Computed values

According to rSCAN, a sheet of AuAlSe2 (isotropic in-plane strain of +1.5%) has a calculated E_g^dir of 0.998 eV.
According to GW (G0W0@PBE), SrZrO2I2 (P4mm) has a calculated E_g^dir of 3.533 eV.
At the HSE06@PBE level, α-gallium sesquioxide (No. 167) (+1.2% biaxial strain parallel to (0001)) shows a calculated E_g^dir of 4.415 eV. When unstrained Ga2O3 (α (corundum), R-3c) is measured, the smallest direct gap is 5.3 eV.
According to PBEsol, ordered Hf0.25Zr0.75O2 (No. 115) has a calculated E_g^dir of 4.055 eV.
According to LDA, Ge2As2Te5 (No. 164) has a calculated E_g^dir of 0.229 eV.
At the HSE06 level, ordered Sn0.5Ge0.5S (No. 36) shows a calculated E_g^dir of 1.541 eV.
According to PBEsol+D3, Ge5SiN8 (R-3m) (-2.4% biaxial strain in the (0001) plane) has a calculated E_g^dir of 2.138 eV.
At the LDA level, SrTiO3 (P63/mmc) (+3.6% biaxial strain in the (0001) plane) shows a calculated E_g^dir of 1.518 eV. In experiments on unstrained SrTiO3 (cubic perovskite, Pm-3m), the smallest direct gap is 3.77 eV (single crystal, 300 K, spectroscopic ellipsometry).
According to revPBE, SnTiO3 (No. 38) (under 2.5 GPa) has a calculated E_g^dir of 1.802 eV.
According to HSEsol, tetragonal strontium hafnium oxide has a calculated E_g^dir of 5.721 eV. In the lab, SrHfO3 (Pnma) shows a band gap of 6.1 eV (film, spectroscopic ellipsometry).
At the HSE06@PBE level, a sheet of YOCl shows a calculated E_g^dir of 6.706 eV.
According to GW (G0W0@PBE), ordered Sn0.125Si0.875 (No. 215) (-1% biaxial strain parallel to (001)) has a calculated E_g^dir of 0.567 eV.